formula, symmetry, lab value, method, computed band gap [eV]
FeON, #139, -, hybrid DFT (HSE06), 1.4
PtS, #84, "PtS (tetragonal, B17, P42/mmc): band gap = 0.64 eV (polycrystal, thermal gap, p-type)", GW (G0W0@r2SCAN), 0.9
BaCu3GaS4, #154, band gap = 2.2 eV (UV-vis diffuse reflectance), hybrid DFT (HSE06), 2.4
C8H12CuN18O6, #2, -, hybrid DFT (HSE06), 4.1